Computed values

compound  space group  experiment  functional  theoretical band gap [eV]
Ba2SrRuH6O  P4/mbm  -  r2SCANh  3.54
TlAuTe  Pbca  -  r2SCAN  0.64
LiCuSc2O2Se2  #115  -  HSEsol  2.38
Sc2Te3 (scandium(III) telluride)  #70  -  HSE06  0.69
NaMgCl3  Pnma  -  DD-RSH-CAM  8.53
ZnGeN2  I-42d  ZnGeN2 (Pna21): band gap = 3.4 eV (vapor-liquid-solid grown, photoluminescence)  HSE06  2.96
Tl2ReTcS4  #1  -  G0W0 with spin-orbit coupling  1.51
Ba2Sr2P2O  #139  -  DD-r2SCANH with spin-orbit coupling  1.51
NaAg3Zn2Si2Se8  #81  -  HSE06  2.26
Pd5Ga2O8  C2/m  -  r2SCAN  0.00
scheelite-type CaMoO4  I41/a  band gap = 3.87 eV (powder, optical band gap)  HSE06  5.07
RhSiSe  #198  -  r2SCAN+rVV10  0.00